formula, space group, case, functional, remark, result, experiment
LaLuS2, R3m, -, r2SCAN meta-GGA, -, ρ_ph(300 K) in the ab plane 27.59 μΩ-cm; phonon contribution to the c-axis resistivity at 300 K 72.25 μΩ-cm; EPC constant λ 0.165; electron mean free path at 300 K 12.94 nm, -
MgAg2SiSe2S2, Pc, -, DFT (PBEsol), -, Hill-averaged shear modulus G_H 15.61 GPa; E_VRH 42.83 GPa; highest phonon frequency at q = 0 for the cell used in the calculation 505.2 1/cm; mixing energy relative to MgAg2SiSe4 and MgAg2SiS4 in the Pmn21 structure 3.682 meV/atom; ν (Hill average) 0.372; longitudinal wave velocity of the polycrystalline aggregate 4.128 km/s, -
In7AlSb8, F-43m, -, GW (G₀W₀@r²SCAN), -, calculated smallest direct gap 0.555 eV, -
BaAl2PtAu, I4mm, -, r2SCAN meta-GGA, -, formation energy per atom -0.8 eV per atom, -
MoZnAl2, I-4m2, -, LDA+SOC, -, formation energy per atom -0.3 eV per atom, -
CaHfO3, R3c, -, PBEsol0, -, calculated energy band gap 7.1 eV, -
LiTiPtIn, F-43m, -, LMBJ, -, electron effective mass m* 2.72 mₑ, -
CdHgZn2Se4, P-42m, -, DFT (PBEsol), -, C33 76.53 GPa; C44 28.82 GPa; ν (Hill average) 0.342; longitudinal wave velocity of the polycrystalline aggregate 3.691 km/s; transverse sound velocity v_t of the polycrystalline aggregate 1.809 km/s; Debye temperature from elastic wave velocities 206.2 K, -
ScAu5, P-62m, -, HISS, -, lowest optical-branch frequency at the BZ center (negative for an imaginary mode) 50.67 1/cm, -
Hg3Al3S3I2Br, P31m, -, PET-OMat-S+D3(BJ) (machine-learned potential), -, transverse sound velocity v_t of the polycrystalline aggregate 1.431 km/s; Debye temperature from elastic wave velocities 155.0 K, -
La2O3, R-3c, -, r2SCAN meta-GGA, -, cell volume per atom 18 A^3/atom, La2O3 (Ia-3): volume 18.62 Å³/atom (diffraction)
ScNiCu, Cmcm, -, HSE03, -, calculated energy band gap 0.0 eV, -
Rb2PdF2Br2, Pmm2, -, DFT (PBEsol), without LO-TO splitting, top zone-centre optical mode 428 1/cm, -
Ta3MoAl2C2, P3m1, -, PBEsol+DMFT, -, maximum dynamically screened moment of a d shell in the paramagnetic state 0.041 μB; max. instantaneous d moment 1.745 μB; quasiparticle mass enhancement 1.031, -
Ge5Se4Te, I4/mmm, -, DFT (PBEsol), -, formation energy per atom -0.2 eV per atom, -
Sc4In3N7, R3m, -3% uniaxial strain along [0001], DFT (PBEsol), -, calculated smallest direct gap 1.463 eV, -